ZnCdSeTe (Pmm2), -0.8% (100) biaxial strain | SevenNet-l3i5+D3(BJ) (machine-learned potential) (remark: without LO-TO splitting) | highest optical phonon frequency at Γ 196 cm-1
delafossite silver aluminate (R-3m), uniaxial [0001] strain of -3.6% | DFT-PBE (remark: without LO-TO splitting) | highest optical phonon frequency at Γ 727 cm-1 [observed: unstrained AgAlO2 (3-layer polytype, R-3m): highest zone-centre phonon = 711 cm⁻¹ (powder, Raman)]
ZrN (zirconium nitride) (Fm-3m), constrained to the InN lattice | DFT-PBEsol (remark: without LO-TO splitting) | highest optical phonon frequency at Γ 441 cm-1
PbYPS (P4/mmm) | RPBE (remark: without LO-TO splitting) | highest optical phonon frequency at Γ 201 cm-1
CuGaO2 (copper gallium oxide) (P4mm) | DFT (LDA) (remark: without LO-TO splitting) | highest optical phonon frequency at Γ 551 cm-1 [observed: CuGaO2 (rhombohedral delafossite, R-3m): highest zone-centre phonon = 729 cm⁻¹ (Raman spectroscopy)]
SnCdSSe (R3m), on the lattice of SnGeSSe | DFT-r2SCAN (remark: without LO-TO splitting) | highest optical phonon frequency at Γ 203 cm-1
Ga2CS (R3m) | SevenNet-l3i5+D3(BJ) (machine-learned potential) (remark: without LO-TO splitting) | highest optical phonon frequency at Γ 603 cm-1
HfZr2S3Se3 (P3m1) | PET-MAD-S 1.6+D3(BJ) (machine-learned potential) (remark: without LO-TO splitting) | highest optical phonon frequency at Γ 321 cm-1
MoSe2 (molybdenum diselenide), 2D slab, uniaxial strain of +0.5% in the sheet plane, transverse to the shortest primitive vector | PET-OMAD-S (machine-learned potential) (remark: without LO-TO splitting) | highest optical phonon frequency at Γ 356 cm-1
LiNiAl2 (Fm-3m), at 4 GPa | MACE-MPA-0 (machine-learned potential) (remark: without LO-TO splitting) | highest optical phonon frequency at Γ 505 cm-1
CdCl2 (R-3m), -1% biaxial strain in the (0001) plane | PBE+D3(BJ) (remark: without LO-TO splitting) | highest optical phonon frequency at Γ 227 cm-1
AlAgLi2 (F-43m) | PET-OMat-S (machine-learned potential) (remark: without LO-TO splitting) | highest optical phonon frequency at Γ 383 cm-1